DFT results

With HSE12s, we obtain for Al2MoPt3 [P4/mmm] a theoretical bandgap of 0.0 eV.
Calculations on CaZn3S4 [Amm2] with HSE yield a theoretical bandgap of 3.1 eV.
With PBE0, we obtain for CuAu-ordered AlGaN2 (2.5 GPa) a theoretical bandgap of 5.0 eV.
With HSE, we obtain for CdHg5S2Se4 [P1] ((001) plane strained biaxially by -1%) a theoretical bandgap of 0.3 eV.
With HISS, we obtain for MgZn4S4Se [R3m] (on the lattice of CdZn4S4Se) a theoretical bandgap of 3.3 eV.
Calculations on MoSi2-type PdTi2 [I4/mmm] ((110) plane strained biaxially by +0.75%) with HSE yield a theoretical bandgap of 0.0 eV.
Calculations on Cd3O4Zn [P-43m] with WC yield a theoretical bandgap of 0.0 eV. In the lab, Cd3O4Zn (alloy, Fm-3m) shows an optical gap of 2.8 eV.
With WC, we obtain for Al2Ru [Fddd] ((001) plane strained biaxially by -2%) a theoretical bandgap of 0.0 eV. Measurements on unstrained Al2Ru (Fddd) find a band gap of 0.3 eV (polycrystal, 95% dense, Arrhenius fit of resistivity above 500 K).
With sX-LDA, we obtain for ScSi2NbO8 [I-4m2] a theoretical bandgap of 4.4 eV.
Calculations on CrIrTe [Cmcm] with optB88-vdW yield a theoretical bandgap of 0.0 eV.
Calculations on hexagonal Sb2Te [P-3m1] (ε_biax = +3% in the (0001) plane, all other strains zero) with rVV10 yield a theoretical bandgap of 0.0 eV.
With HSE12, we obtain for Au4LaPd2 [I4/mmm] (at the lattice parameters of SrPd2Au4) a theoretical bandgap of 0.0 eV.